First-principles data

compound	symmetry	case	method	remark	result	experiment
monoclinic ZnBeGe$_{2}$N$_{4}$	Pc, no. 7	-	an optimally tuned hybrid (PBE-based, with a spin-orbit correction)	-	computed optimally tuned hybrid-functional separation between the lowest direct gap and the fundamental gap 0.00 eV	-
monoclinic Na$_{3}$Zn$_{2}$SbO$_{6}$(131)	C2/m, no. 12	-	r2SCAN	-	IP 5.01 eV	-
tetragonal Sc$_{8}$OsIn$_{23}$	P4/mmm, no. 123	-	r2SCAN	-	E$_{form}$ -0.36 eV per atom	-
orthorhombic PbIn$_{2}$S$_{4}$(100)	Pnma, no. 62	-	r²SCAN+rVV10	-	IP 6.40 eV	-
SrHg2Cd9	I41/amd	-	r2SCAN	-	computed E$_{gap}$ 0.00 eV	-
half-Heusler NiZnSb	-	pair: Ni Zn	PET-OMATPES, in a cluster expansion on structures that the potential relaxed and DFT didn't	-	cluster-expansion antisite content at 1000 K based on a machine-learning force field 0.0 %; energy of ordering from the cluster expansion of a machine-learned force field 229 meV/atom	-
cubic La$_{2}$Pt$_{2}$O$_{7}$	Fd$\bar{3}$m, no. 227	-	r2SCAN	-	bulk modulus K 192 GPa	-
orthorhombic CsMgAlF$_{6}$(011)	Imma, no. 74	-	r²SCAN+rVV10	-	surface energy σ 0.79 J/m2	-
Mg2GaAsN4	Pmn21	-	r2SCAN	-	E$_{form}$ -0.64 eV per atom	-
FeCo6Al3	P21/m	(010) surface	r2SCAN	-	surface energy σ 2.35 J/m2	-
monoclinic LiYI$_{4}$(010)	P2/c, no. 13	-	r2SCAN	-	surface energy σ 0.08 J/m2	-
triclinic VSe$_{5}$(01$\bar{1}$)	P$\bar{1}$, no. 2	-	r²SCAN+rVV10	-	surface energy σ 0.17 J/m2	-
tetragonal Sc$_{4}$TiCo$_{5}$	P4/mmm, no. 123	-	r2SCAN	-	crystallographic density D$_{x}$ 5.78 g/cm^3; decomposition energy ΔE$_{d}$ (compound minus competing phases) 6 meV/atom; cohesive energy 4.76 eV per atom; density of states at the Fermi energy 0.35 per eV per atom	-
monoclinic Ca$_{5}$VO$_{6}$	C2/m, no. 12	-	r2SCAN	-	shear modulus μ 85 GPa; Young's modulus E 208 GPa	-
triclinic PrTi$_{6}$Sb$_{7}$O$_{24}$(11$\bar{3}$)	P1, no. 1	-	r2SCAN	-	surface energy σ 0.89 J/m2	-
CdMnAl4Se8	P-4	-	r2SCAN	-	mean atomic volume 25.6 Å³ per atom	-
rock-salt YN	Fm-3m	-	HSE06	-	computed direct gap E$_{g}$^dir 1.56 eV; bandgap calculated with spin–orbit coupling (SOC) 1.07 eV	smallest direct gap = 1.45 eV (powder, optical absorption edge), band gap = 1.5 eV
cubic TaW$_{3}$	Fm$\bar{3}$m, no. 225	-	r2SCAN	-	crystallographic density D$_{x}$ 18.59 g/cm^3; decomposition energy ΔE$_{d}$ (compound minus competing phases) 6 meV/atom; density of states at the Fermi energy 0.40 per eV per atom	-
rhombohedral HfTaC$_{2}$	R$\bar{3}$m, no. 166	-	r2SCAN	-	shear modulus μ 220 GPa; Young's modulus E 528 GPa	HfTaC2 (alloy, Fm-3m): Young's modulus = 523.8 GPa
C15 ScAl2	Fd-3m	(211) surface	r²SCAN+rVV10	-	workfunction 3.94 eV	-
tetragonal MgCdSn$_{2}$As$_{4}$	I$\bar{4}$, no. 82	$\mathrm{Ga_{Sn}}$ center	a hydrogen-like model (on r²SCAN+rVV10's band mass)	a hydrogen-like estimate	acceptor CTL w.r.t. VBM 0.02 eV; deepest defect transition level, from the nearer of the VBM and CBM 0.02 eV	-
trigonal WSeS	P$\bar{3}$m1, no. 164	-	r²SCAN+rVV10	-	crystallographic density D$_{x}$ 8.43 g/cm^3; decomposition energy ΔE$_{d}$ (compound minus competing phases) 11 meV/atom; cohesive energy 5.48 eV per atom	-
AlB2-type ZrB$_{2}$	-	-	r2SCAN	-	mean atomic volume 10.3 Å³ per atom	volume = 10.18 Å³/atom (diffraction)
K2ZnTe2	Ibam	-	r²SCAN+rVV10	-	shear modulus μ 9 GPa; Young's modulus E 24 GPa	-
tetragonal ordered BeTe$_{0.5}$Se$_{0.5}$	I$\bar{4}$2d, no. 122	-	HSE06	-	computed E$_{gap}$ 2.94 eV	-
monoclinic MgXe$_{7}$I$_{8}$F$_{56}$(20$\bar{1}$)	C2/m, no. 12	-	r²SCAN+rVV10	perhaps lowered by a distortion	surface energy σ 0.21 J/m2	-
tetragonal Cu$_{12}$GaSi$_{3}$	P4/mmm, no. 123	-	r2SCAN	-	equilibrium crystal shape (ECS) elongation 1; equilibrium morphology flatness 1.03; area-weighted mean surface energy from the Wulff construction 1.265 J/m2; formation energy of a 5 nm nanoparticle 0.069 eV per atom; equilibrium crystal shape (ECS) sphericity Ψ 0.90	-
orthorhombic Fe$_{5}$Ga$_{3}$	Cmmm, no. 65	-	r2SCAN	-	mean atomic volume 12.7 Å³ per atom	-
trigonal Pb$_{2}$CdBr$_{6}$(0001)	P$\bar{3}$1m, no. 162	-	r²SCAN+rVV10	-	IP 7.07 eV	-
monoclinic CoGeAs	P2$_{1}$/c, no. 14	-	r2SCAN	the magnetic order is undecided	largest atom-resolved magnetic moment 0.48 μ_B; μ$_{0M}$ 0.00 T; magnitude of the spin polarization at the Fermi level 0.00 %; energy of the lowest non-ferromagnetic order relative to the ferromagnetic state -1 meV per magnetic atom	-
CdNi7C32O32	R3	-	HSE06	-	computed E$_{gap}$ 2.62 eV	-
TaBO4	I41/amd	-	r2SCAN	-	Fröhlich electron–LO-phonon coupling constant α for the conduction band 3.81; Fröhlich coupling constant for holes 2.40; large-polaron binding energy E$_{p}$ (holes) 237.7 meV; Fröhlich polaron mass for holes 3.257 m_0; ε$_{∞}$ (polaron model input) 4.78; ε$_{static}$ (polaron model input) 14.3	-